Computed values

1. CaMn$_3$Ti$_4$O$_{12}$ (space group Im$\bar{3}$): DFT (r2SCAN) volume 10.5 Å³/atom
2. cubic Sc2O3 (space group Ia-3), no spin: DFT (r2SCAN) volume 11.9 Å³/atom; vs experiment: Sc2O3 (Ia-3): volume 11.96 Å³/atom (diffraction)
3. PrCo₂B₂ (space group #139): DFT (r2SCAN) volume 12.9 Å³/atom
4. pyrochlore Y$_2$Ti$_2$O$_7$: hybrid DFT (HSE06) volume 11.6 Å³/atom; vs experiment: volume 11.70 Å³/atom (293 K, diffraction)
5. Co$_8$Pt$_3$ (space group C2/m): DFT (r2SCAN) volume 12.2 Å³/atom
6. ZnVAs$_2$S$_6$ (space group C2): r²SCAN+rVV10 volume 20.5 Å³/atom
7. Sr$_5$Pt$_4$ (space group Pnma): DFT (r2SCAN) volume 27.9 Å³/atom
8. Sc$_2$ZnN (space group P6$_3$/mmc): DFT (r2SCAN) volume 15.8 Å³/atom
9. Al$_2$TeSe$_2$ (space group I4$_1$md): DFT (r2SCAN) volume 28.9 Å³/atom
10. LiBaP$_3$O$_9$·3H$_2$O (space group P$\bar{1}$): r²SCAN0 volume 11.5 Å³/atom
11. LaAsTe (space group Pnma): hybrid DFT (HSE06) volume 28.4 Å³/atom; vs experiment: volume 28.05 Å³/atom (153 K, diffraction)
12. TlSe-type TlInS$_2$ (space group I4/mcm): DFT (r2SCAN) volume 26.1 Å³/atom; vs experiment: TlInS2 (P63/mmc): volume 23.63 Å³/atom (diffraction)
13. BaSrF$_4$ (space group I4$_1$/amd): DFT (r2SCAN) volume 17.9 Å³/atom
14. KSrP$_3$O$_9$ (space group P$\bar{1}$): r²SCAN+rVV10 volume 14.0 Å³/atom
15. Ca$_2$PN$_3$ (space group Cmce): DFT (r2SCAN) volume 12.5 Å³/atom
16. LaNbGe$_3$ (space group P6$_3$/mmc): DFT (r2SCAN) volume 20.8 Å³/atom